formula & space group & case & functional & remark & result & experiment \\
\hline
HgCaOSe & P3m1 & - & MACE-MPA-0 (machine-learned potential) & - & bulk modulus B$_{0}$ 51 GPa & - \\
Ba2NF & P-3m1 & +4.5% biaxial strain in the (0001) plane, other dimensions held & HSE06@PBE & - & calculated energy gap 2.16 eV & - \\
orthorhombic MoWO$_{6}$ & Imma & +3.6% shear strain between [010] and [001] & PET-OMAD-S (machine-learned potential) & - & total energy per atom referenced to zero strain 2.875 meV per atom; τ$_{shear}$ 1.829 GPa & - \\
rhombohedral BiSbSTe$_{2}$ & R3m & -1% biaxial strain in the (0001) plane & PBE+D3(BJ) & - & calculated E$_{g}$ (direct) 0.595 eV & - \\
orthorhombic Al$_{2}$Ga$_{2}$P$_{3}$As & Amm2 & -1.2% uniaxial strain along [010] & PBEsol+D3 & - & average volume per atom 20.7 Å^3/atom & - \\
tetragonal Co$_{5}$Ge$_{2}$Si$_{3}$ & P4/mmm & - & PBEsol & - & lattice constant a 2.750 Å; cell length c 14.61 Å; density ρ 7.879 g cm⁻³; mean NN distance 2.396 Å; distance from cobalt to the closest atom in its first coordination shell 2.340 Å; longest center-to-vertex distance in the Co coordination polyhedron 2.750 Å & - \\
Mo3WS4Se4 & - & sheet & LDA & doubtful & electron affinity 3.80 eV & - \\
tetragonal AlPO$_{4}$ (aluminium phosphate) & I$\bar{4}$ & -1.5% biaxial strain in the (001) plane & GLLB-SC & - & calculated E$_{g}$ (direct) 10.42 eV & - \\
rhombohedral Al$_{4}$NPAs$_{2}$ & R3m & - & PET-OMAD-S (machine-learned potential) & - & G$_{Hill}$ 29.66 GPa; aggregate Young's modulus Y (VRH) 79.84 GPa; C11 116.9 GPa; C12 77.37 GPa; C13 52.20 GPa; C33 183.9 GPa & - \\
trigonal Al$_{2}$TaTi & P3m1 & - & PBE & - & lattice constant a 2.940 Å; cell length c 27.50 Å; density ρ 6.842 g cm⁻³; mean NN distance 2.834 Å; distance from aluminum to the closest atom in its first coordination shell 2.805 Å; longest center-to-vertex distance in the Al coordination polyhedron 2.940 Å & - \\
W2Mo2Se7Te & P3m1 & - & HSE06@PBE & - & calculated E$_{g}$ (direct) 1.856 eV & - \\
tetragonal Ti$_{3}$SnPb$_{2}$O$_{9}$ & P4/mmm & - & PBE & - & average volume per atom 12.4 Å^3/atom & - \\
VTiCN & R3m & -1% uniaxial strain along [1-100] & PBEsol & - & mean density of states in a window of roughly ±0.2 eV centred on E$_{F}$ 0.403 states/eV per atom; Fermi velocity averaged over the Fermi surface 4.421 10⁵ m/s; total energy per atom referenced to zero strain 1.456 meV per atom; σ$_{uniaxial}$ (tensile > 0) -5.058 GPa & - \\
H$_{4}$MgCdO$_{4}$ & - & two-dimensional crystal, +4% biaxial strain in its plane & PBE & doubtful & hole effective mass (harmonic mean over directions) 1.461 mₑ & - \\
In2PI & P3m1 & at 6 GPa & r2SCAN+D3(BJ) & - & mean density of states in a window of roughly ±0.4 eV centred on E$_{F}$ 0.210 states/eV per atom & - \\
trigonal TiO$_{2}$ (titanium dioxide) & P3$_{1}$21 & +0.5% uniaxial strain along [11-20] & GFN1-xTB (tight binding) & doubtful & hole effective mass (harmonic mean over directions) 2.616 mₑ & unstrained TiO2 (anatase, I41/amd): hole mass = 0.8 m_e \\
tetragonal Al$_{2}$InSb$_{3}$ & I$\bar{4}$m2 & - & PBEsol & - & formation energy from the elements -0.09 eV per atom & - \\
fluorite-type cobalt disilicide & Fm$\bar{3}$m & -4.5% biaxial strain in the (001) plane & AM05 & - & mean density of states in a window of roughly ±0.2 eV centred on E$_{F}$ 0.346 states/eV per atom; Fermi velocity averaged over the Fermi surface 6.997 10⁵ m/s; total energy per atom referenced to zero strain 39.91 meV per atom; mean biaxial stress (tension positive) -11.18 GPa & - \\
12R-CrNaCs$_{2}$F$_{6}$ & - & - & PBE+U & - & formation energy from the elements -3.12 eV per atom & - \\
2H-gallium(II) sulfide & - & - & PBE+D3(BJ) & - & average volume per atom 21.4 Å^3/atom & volume = 21.57 Å³/atom (diffraction) \\
orthorhombic Sn$_{2}$PbCaO$_{6}$ & Amm2 & at 8 GPa & PBE & - & average volume per atom 12.9 Å^3/atom & - \\
hcp silver & P6$_{3}$/mmc & - & AM05 & - & mean density of states in a window of roughly ±0.2 eV centred on E$_{F}$ 0.287 states/eV per atom; Fermi velocity averaged over the Fermi surface 13.03 10⁵ m/s; G$_{Hill}$ 35.49 GPa; aggregate Young's modulus Y (VRH) 96.35 GPa; total energy with respect to the face-centered cubic phase 4.08 meV per atom; Poisson's ratio from the Hill-averaged bulk and shear moduli 0.357 & Ag (Fm-3m): shear modulus = 29 GPa (polycrystal, cast block, average over directions, torsion), Young's modulus = 75.8 GPa (298 K); Ag (fcc, Fm-3m): Poisson's ratio = 0.367 \\
cubic RhIr$_{6}$Gd$_{4}$Ge$_{6}$ & Im$\bar{3}$m & - & PBE+U & - & average volume per atom 17.9 Å^3/atom & - \\
SnReSTe3 & P3m1 & - & LDA & - & mean density of states in a window of roughly ±0.2 eV centred on E$_{F}$ 0.616 states/eV per atom & - \\